Q: What does DFT-PBEsol give for YNi<sub>3</sub>Al<sub>2</sub> (Cmmm) (remark: without LO-TO splitting)?
A: The highest phonon wavenumber at q = 0 (without LO–TO splitting) is 463 1/cm.

Q: What does DFT (LDA) give for Sn3Te2Se (R32)?
A: The density of states N(E) averaged over approximately E<sub>F</sub> ± 0.2 eV is 0.359 states/eV per atom.

Task: estimate the r²SCAN+D3(BJ) result for Sn<sub>7</sub>GeAs<sub>8</sub>Se<sub>8</sub> (P2) (at 1 gigapascals).
Answer: a-axis lattice constant 5.339 Å, length of lattice vector b 11.57 Å, c 10.75 Å, mass density 5.340 g/cm^3, mean distance to the closest neighbouring atom 2.485 Å and distance from arsenic to the closest atom in its first coordination shell 2.447 Å

Task: estimate the DFT (r2SCAN) result for Ta2O5 (Pmmn) (+3% biaxial strain in the (001) plane).
Answer: cell volume per atom 14.5 Å³/atom
In experiments on unstrained Ta2O5 (Pmmm), the volume is 12.73 Å³/atom (diffraction).